compound, space group, case, theory, remark, result, measured
In3P2As, Pmn21, -, DFT-LDA, doubtful: the result may owe much to the strain of another method's geometry, calculated Eg 0.00 eV, -
SrPd₂Al, Pmmn, -, HSE12s+SOC, -, DOS near EF (about ±0.2 eV) 0.319 states/eV per atom, -
Cd₃SnSe₄, Pm-3m, -, MS-PBEl, -, average volume per atom 24.1 Å³ per atom, -
Ba₂AsTaO₆, Fm-3m, -, HSE06 hybrid DFT, -, heat of formation -2.49 eV per atom, -
SiGe, Cm, at 3 GPa, DFT (PBEsol), -, min. optical phonon freq. at Γ (imag. as negative) 84.12 cm^-1, -
Ca₃WO₆, C2/m, -, HSE06+BSE, -, binding energy of the lowest Q = 0 exciton 1.157 eV; optical gap (lowest bright exciton) 4.042 eV; index of refraction n at a wavelength of 589 nm accounting for electron-hole attraction 2.176, -
MgZnO₂, R-3m, -, HSE12, -, calculated Eg 4.96 eV, Mg0.5Zn0.5O (alloy): band gap 4.5 eV (film)
wurtzite InAs, P63mc, -0.8% uniaxial strain along [0001], HSE06 hybrid DFT, -, average volume per atom 28.3 Å³ per atom, unstrained InAs (F-43m): volume 27.79 Å³/atom (diffraction)
Pt₂Ge₃SeTe₄, Imm2, -, DFT (PBEsol), -, average volume per atom 22.3 Å³ per atom, -
Bi2Te3-type In₂Te₃, -, +1.2% uniaxial strain along [0001], HSE06+D3(BJ), -, DOS near EF (about ±0.2 eV) 0.163 states/eV per atom; elastic strain energy 0.614 meV/atom; applied uniaxial stress (σ > 0 for tension) 0.534 GPa, -
Au₃InSb, P-6m2, -, DFT (PBEsol), -, min. optical phonon freq. at Γ (imag. as negative) -41.79 cm^-1, -
WMo₃SSe₇, P3m1, -, GW (G0W0@r²SCAN), -, calculated Eg 1.05 eV, -